NiCo$_{2}$Fe$_{2}$ (I4mm, tetragonal)
functional: PET-OMat-S (machine-learned potential)
E$_{f}$: 0.04 eV atom⁻¹

AlNi$_{6}$Pd (P4/mmm, tetragonal)
functional: revTPSS
remark: doubtful: it includes the strain energy of another functional's geometry
E$_{f}$: -0.18 eV atom⁻¹

AlCaLiP$_{2}$ (Pmmm, orthorhombic)
functional: PET-MAD-S 1.6 (machine-learned potential)
E$_{f}$: -0.35 eV atom⁻¹

CoMgO$_{2}$ (P3m1, trigonal)
functional: vdW-DF-cx
remark: not the ground state
E$_{f}$: -1.70 eV atom⁻¹

rock-salt NbC (Fm-3m)
functional: DFT-PBE
E$_{f}$: -0.64 eV atom⁻¹
expt.: formation enthalpy = -141 kJ/mol

Hf6NbC4N3 (R3m)
functional: PET-OMAD-S (machine-learned potential)
E$_{f}$: -1.33 eV atom⁻¹

SnLiN (P6$_{3}$mc, hexagonal)
functional: DFT (LDA)
E$_{f}$: -0.49 eV atom⁻¹

Fe$_{2}$CeDySi$_{2}$ (P4mm, tetragonal)
functional: PET-OMat-S (machine-learned potential)
E$_{f}$: -0.62 eV atom⁻¹

SnZrPb$_{2}$O$_{6}$ (P4mm, tetragonal)
functional: MACE-MPA-0 (machine-learned potential)
E$_{f}$: -2.06 eV atom⁻¹

Au2Cu2BiSb (I4mm)
functional: DFT-PBE
remark: doubtful: it includes the strain energy of another functional's geometry
E$_{f}$: 0.02 eV atom⁻¹

WMoO4 (P-3m1)
functional: rev-vdW-DF2
E$_{f}$: -2.07 eV atom⁻¹

NbTa$_{2}$C$_{3}$ (P$\bar{6}$2c, hexagonal)
functional: vdW-DF
remark: doubtful: it includes the strain energy of another functional's geometry
E$_{f}$: -0.18 eV atom⁻¹

Co$_{4}$Ir$_{2}$NbW (Amm2, orthorhombic)
functional: DFT-PBEsol
E$_{f}$: -0.28 eV atom⁻¹

Nb2TaN3 (P-6m2)
functional: DFT-PBEsol
E$_{f}$: -1.33 eV atom⁻¹

AuLiNa$_{6}$S$_{4}$ (C2/m, monoclinic)
functional: DFT-PBEsol
E$_{f}$: -0.98 eV atom⁻¹

Co$_{5}$O$_{8}$ (F$\bar{4}$3m, cubic)
functional: DFT (r2SCAN)
remark: doubtful: it includes the strain energy of another functional's geometry
E$_{f}$: -1.24 eV atom⁻¹

ordered In$_{0.5}$Ga$_{0.5}$O (P6$_{3}$/mmc, hexagonal)
functional: DFT (LDA)
remark: doubtful: it includes the strain energy of another functional's geometry
E$_{f}$: -1.73 eV atom⁻¹

GaMo (P2$_{1}$3, cubic)
functional: TPSS
remark: doubtful: it includes the strain energy of another functional's geometry
E$_{f}$: 0.02 eV atom⁻¹

rock-salt SrO (Fm-3m)
functional: RPBE
E$_{f}$: -2.56 eV atom⁻¹
expt.: formation enthalpy = -589.1 kJ/mol, or -3.053 eV/atom (298 K)

SnInNb$_{6}$ (Pm$\bar{3}$, cubic)
functional: PET-OMat-S (machine-learned potential)
E$_{f}$: -0.07 eV atom⁻¹

InGa2SbBi2 (P3m1)
functional: PET-OMAD-S (machine-learned potential)
E$_{f}$: 0.01 eV atom⁻¹

SnIn$_{5}$ (R32, rhombohedral)
functional: DFT (r2SCAN)
E$_{f}$: 0.06 eV atom⁻¹

CuPtCo (P3m1, trigonal)
functional: DFT (r2SCAN)
remark: doubtful: it includes the strain energy of another functional's geometry
E$_{f}$: 0.02 eV atom⁻¹

AlCu$_{2}$Ag (F$\bar{4}$3m, cubic)
functional: revPBE
E$_{f}$: -0.06 eV atom⁻¹